First-principles data

## AsSbI6 in R3
PBE+D3(BJ) results
formation energy: -0.59 eV/atom

## ZnPbSSe in R3m
SevenNet-0 (machine-learned potential) results
remark: doubtful: it relaxed to a cell whose proportions differ from the given one's by over 8%
formation energy: -0.50 eV/atom

## HfZrCl8 in #3
LDA results
formation energy: -2.18 eV/atom

## TiCoNi2Al2 in Amm2
r2SCAN+rVV10 results
remark: doubtful: it includes the strain energy of another functional's geometry
formation energy: -0.44 eV/atom

## LiLaRu2O6 in #123
PBE results
formation energy: -1.62 eV/atom

## Zr5S7Se3 in #156
PBE+D3(BJ) results
formation energy: -1.58 eV/atom

## Ba3SrZr2Sn2O12 in #107
PBE results
remark: doubtful: it includes the strain energy of another functional's geometry
formation energy: -2.73 eV/atom

## AgGaSeTe in #156
PET-MAD-S 1.6 (machine-learned potential) results
formation energy: -0.36 eV/atom

## TiRu3O8 in C2/m
r2SCAN results
formation energy: -1.70 eV/atom

## Na2V2O3S3 in #160
PBE results
formation energy: -1.38 eV/atom

## GeSb2Te4 in #119
RPBE results
remark: doubtful: it includes the strain energy of another functional's geometry
formation energy: 0.00 eV/atom
experimental value: GeSb2Te4 (phase not stated): formation enthalpy = -92 kJ/mol

## CdMnSe2 in #8
MACE-MPA-0 (machine-learned potential) results
formation energy: -0.53 eV/atom

## PbGeSiS6 in #3
PBE results
formation energy: -0.12 eV/atom

## CoMnSb in I-4m2
WC results
remark: not the ground state; doubtful: it includes the strain energy of another functional's geometry
formation energy: 0.05 eV/atom

## NaMgAlSe3 in #15
MACE-MPA-0 (machine-learned potential) results
formation energy: -0.90 eV/atom

## V6GaPb in #200
SCAN results
remark: doubtful: it includes the strain energy of another functional's geometry
formation energy: -0.05 eV/atom

## ZrTe2 in #194
PBE+D3(BJ) results
formation energy: -0.77 eV/atom
experimental value: ZrTe2 (P-3m1): formation enthalpy = -294.1 kJ/mol (powder, 298.15 K, fluorine combustion calorimetry)

## Li3NO4 in #62
PBE results
formation energy: -1.26 eV/atom

## GeCSe4 in #9
MACE-MPA-0 (machine-learned potential) results
formation energy: 0.27 eV/atom

## MnFeNi6 in #123
SevenNet-l3i5 (machine-learned potential) results
formation energy: -0.08 eV/atom

## CaY2FeO6 in #148
PBEsol results
formation energy: -2.78 eV/atom

## PbTiO2S in #123
PBE results
formation energy: -1.71 eV/atom

## PbSrSn2O6 in #187
BLYP results
remark: doubtful: it includes the strain energy of another functional's geometry
formation energy: -1.45 eV/atom

## In3Ga4Sb2As5 in #160
SCAN results
remark: doubtful: it includes the strain energy of another functional's geometry
formation energy: -0.24 eV/atom